With PBE0@PBE, we obtain for GeSi2N4 (P2_1/m) a calculated E_g of 5.73 eV.
With HSE06@PBE, we obtain for baddeleyite-type NbNO (P21/c) a calculated E_g of 3.05 eV. Measurements on NbNO (P21/c) find an optical gap of 2.1 eV (at an unstated temperature, on a film).
With PBE, we obtain for a two-dimensional structure of MoWS3Se (Cm) (1 layer) a calculated E_g of 1.72 eV.
With r2SCAN+D4, we obtain for a two-dimensional structure of ordered InSe0.5S0.5 (R3m) (3 layers) a calculated E_g of 1.34 eV.
Calculations on a sheet of Ge4SSe2Te with HSE06@PBE yield a calculated E_g of 1.47 eV.
With HSE06@PBE, we obtain for a two-dimensional structure of AgBP2S6 (C2) (3 layers) a calculated E_g of 2.17 eV.
With PW91, we obtain for a two-dimensional structure of SnNiBr6 (R3) (2 layers) a calculated E_g of 1.23 eV.
With PBEsol+D3, we obtain for a two-dimensional structure of CdCl2-type magnesium chloride (3 layers) a calculated E_g of 5.73 eV. In experiments on bulk MgCl2 (R-3m), the band gap is 9.2 eV.
Calculations on a (001)-oriented surface of bridgmanite (magnesium metasilicate) (Pnma) (9.5 Å film) with HSE06@PBE yield a calculated E_g of 5.44 eV. As measured, bulk MgSiO3 (enstatite, Pbca) has a band gap of 8.8 eV (300 K, normal-incidence specular reflectance).
With HSE06@PBE, we obtain for a (010)-oriented surface of Ge2N2O (Cmc2_1) (11.7 Å film) a calculated E_g of 2.87 eV.
Calculations on a (010)-oriented surface of Al6WTi (C2/m) (7.6 Å film) with PBE yield a calculated E_g of 0.00 eV.
With LDA, we obtain for Th2SiGeO8 (I-4m2) a calculated E_g of 4.41 eV.
With HSE06@PBE, we obtain for the (001) surface of ZrOS (P213) (8.6 Å film) a calculated E_g of 3.25 eV.
Calculations on Sn2Si3C2Ge3 (R3m) with vdW-DF-C09 yield a calculated E_g of 0.00 eV.
Calculations on a (10-10)-oriented surface of 2H-Si0.5Ge0.5 (10.1 Å film, hydrogen-capped) with HSE06@PBE yield a calculated E_g of 1.46 eV. In experiments on Si0.5Ge0.5 (alloy, amorphous), the optical gap is 1.45 eV (film, hydrogenated a-Si,Ge:H, about 50 at.% Ge, glow discharge, Tauc plot).
With PBE, we obtain for a (11-20)-oriented surface of SnGe4SeTe4 (R3m) (6.3 Å film) a calculated E_g of 0.45 eV.
Calculations on the (11-20) surface of Cd5S3SeTe (R3m) (6.4 Å film) with PBE+D3(BJ) yield a calculated E_g of 1.64 eV.
With PBE, we obtain for marcasite iron ditelluride (remark: doubtful: the gap is so narrow that the bands may be crossed or inverted) a calculated E_g of 0.13 eV. In the lab, it shows a band gap of 0.35 eV (electrical transport).
Calculations on a (001)-oriented slab of Al2Cu2Pt (about 13 Å thick ({110} on the underlying tetragonal axes), with Co for the outermost Cu) with r2SCAN yield a calculated E_g of 0.00 eV.
With PBE0, we obtain for TaCu3Se2S2 (Cmm2) a calculated E_g of 3.43 eV.
With HSE06, we obtain for a (110)-oriented surface of CsCl-type cesium iodide (6.6 Å film) a calculated E_g of 4.32 eV. Experimentally, CsI (B2 (CsCl type), Pm-3m) has a band gap of 6.4 eV (at zero pressure).
With HSE06@PBE, we obtain for Mg6S3Te2Se (P31m) a calculated E_g of 2.73 eV.
Calculations on InBAl2P4 (Pmm2) with TPSS yield a calculated E_g of 0.65 eV.
With SCAN, we obtain for GaAl2PAs2 (Imm2) a calculated E_g of 1.79 eV.